DFT results

Q: What does DFT (r2SCAN) give for chalcopyrite MgGeAs2?
A: The ΔHf is -0.4 eV/atom.

Task: estimate the Meep, on r2SCAN+rVV10 result for Bi3InTe4 (R-3m, rhombohedral).
Answer: wire-grid PER at 193 nm 12.0 dB and TM transmittance of the wire-grid polarizer at 193 nm 24 %

Task: estimate the DFT (r2SCAN) result for K4Hf5O12 (P-3m1).
Answer: theoretical density 6.85 g/cm3, energy above the convex hull of competing phases -21 meV atom⁻¹ and atomisation energy per atom 6.54 eV/atom

Q: What does DFT (r2SCAN) give for TiSbO4 (P-1)?
A: The theoretical density is 5.55 g/cm3, the energy above the convex hull of competing phases is 63 meV atom⁻¹ and the atomisation energy per atom is 5.45 eV/atom.

Q: What does r2SCAN, with independent particles give for Sc3Ir2 (I4/mmm, tetragonal)?
A: The film k at 193 nm is 2.36 and the refractive index n of the film at 193 nm is 1.23.

Q: What does r2SCAN+rVV10 give for a (311)-oriented surface of C15 KBi2?
A: The workfunction is 3.3 eV.

Q: What does DFT (r2SCAN) give for Li3AlMo2O6(AsO4)2 (P-1)?
A: The bulk modulus is 86 GPa.

Task: estimate the r2SCANh, of the electrons alone, at long wavelengths result for KGaTe2 (I-42d, tetragonal).
Answer: birefringence 0.080 and index of refraction 2.397

Task: estimate the hybrid DFT (HSE06) result for RbW2O6 (R3m, rhombohedral).
Answer: theoretical band gap 0.4 eV

Task: estimate the DFT (r2SCAN) result for FeBi2 (I4/mcm, tetragonal).
Answer: V/N 24 A^3/atom

Task: estimate the HSE06+D3 result for Sn5Te6 (R-3m, rhombohedral).
Answer: V/N 30 A^3/atom

Task: estimate the r2SCAN+U result for CaMn2O4 marokite.
Answer: r2SCAN+U BTE phonon MFP at 50% thermal conductivity accumulation at 300 K 23.7 nm and r2SCAN+U BTE 4ph share of heat-carrying phonon scattering at T = 300 K 11.1 %

Task: estimate the r2SCAN+rVV10 result for BiRhTe (P2_13, cubic).
Answer: theoretical density 10.45 g/cm3, energy above the convex hull of competing phases -80 meV atom⁻¹ and atomisation energy per atom 4.06 eV/atom
Experiment gives BiRhTe (pyrite type) a density of 10.61 g/cm³ (298 K, X-ray density).

Q: What does DFT (r2SCAN) give for a (231)-oriented surface of FeNi4 (I4/m, tetragonal)?
A: The workfunction is 4.5 eV.
In experiments on FeNi4 (Fm-3m), the work function is 5 eV.

Q: What does Meep, on r2SCAN give for Sr3Au11 (Immm)?
A: The wire-grid PER at 193 nm is 10.5 dB and the TM transmittance of the wire-grid polarizer at 193 nm is 23 %.

Task: estimate the DFT (PBEsol) result for Ba8In2Ga (C2/m, monoclinic).
Answer: bulk modulus 16 GPa

Task: estimate the Boltzmann equation in r2SCAN result for Zn2GeSiN4 (P2_1, monoclinic).
Answer: wave-like tunneling fraction of the lattice thermal conductivity at 300 K from the Boltzmann transport equation with r2SCAN 0.32 %, ratio of κL in the most conductive direction to that in the least conductive at 300 K (Boltzmann transport, r²SCAN) 1.21, lowest directional κL at 300 K (r2SCAN) 43.9 W m⁻¹ K⁻¹, average frequency-normalised phonon linewidth at 300 K (Boltzmann transport, r2SCAN) 0.66 % and isotropic average of the lattice thermal conductivity tensor at 300 K (Boltzmann transport, r2SCAN meta-GGA) 47.68 W m⁻¹ K⁻¹

Q: What does DFT (r2SCAN) give for ZnTeO4 (P2/c, monoclinic)?
A: The theoretical minimum direct band gap is 1.86 eV.

Q: What does the Boltzmann equation for a metal (r2SCAN, scaled by Ziman's formula, with PBEsol's spin-orbit correction) give for ScHf3N4 (Pm-3m)?
A: The phonon-limited electrical resistivity at 77 K from the Ziman formula is 1.41 micro-ohm cm.

Q: What does DFT (r2SCAN) give for a (041)-oriented surface of HoGeSi (Cmcm, orthorhombic)?
A: The surface energy is 0.8 J/m^2.

Task: estimate the perturbation theory (r2SCAN) result for Cd3Te2S (Cmc2_1, orthorhombic) (temperature: 900, bands: hse06, carriers: electrons, doping: 19).
Answer: ε_inf specified in the AMSET settings 6.8

Q: What does DFT (r2SCAN) give for a (11-24)-oriented surface of DyHfB4 (P6/mmm, hexagonal)?
A: The surface energy is 2.7 J/m^2.

Q: What does hybrid DFT (HSE06) give for BaAl4O7 (C2/c, monoclinic)?
A: The theoretical minimum direct band gap is 5.41 eV.

Task: estimate the DFT (r2SCAN) result for ZnBeO2 (I-42d, tetragonal).
Answer: ΔHf -2.3 eV/atom

Task: estimate the DFT (r2SCAN) result for AgFeV2O7 (P-1, triclinic).
Answer: V/N 13 A^3/atom
Experiment gives AgFeV2O7 (P-1) a volume of 12.93 Å³/atom (293 K, diffraction).

Q: What does r2SCAN+U give for NaNi2IO6 (R-3)?
A: The ΔHf is -1.1 eV/atom.

Task: estimate the hybrid DFT (HSE06) result for SnO2 (P-3m1, trigonal).
Answer: theoretical minimum direct band gap 3.68 eV
In experiments on SnO2 (tetragonal, P42/mnm), the band gap is 3.6 eV.

Q: What does DFT (r2SCAN) give for a (100)-oriented surface of MgSc2S4 thiospinel?
A: The surface energy is 0.6 J/m^2.

Task: estimate the r2SCAN+rVV10 result for InSe2 (C2/m).
Answer: ΔHf -0.5 eV/atom

Q: What does DFT (r2SCAN) give for a (11-20)-oriented surface of YCo3Ni2 (P6/mmm, hexagonal)?
A: The surface energy is 2.0 J/m^2.

Task: estimate the DFT (r2SCAN) result for Ba3In2O5F2 (I4/mmm).
Answer: modulus of elasticity in shear 39 GPa and E-modulus 103 GPa

Task: estimate the G₀W₀@r2SCAN result for ScZrN2 (R-3m, rhombohedral).
Answer: G0W0 electron lifetime at 2 eV 6.8 fs, G0W0 electron inelastic mean free path at 2 eV 5.3 nm, G0W0 electron inelastic mean free path at 5 eV 1.0 nm, G0W0 hole lifetime at 2 eV 5.5 fs and hole IMFP at 2 eV (G0W0) 4.0 nm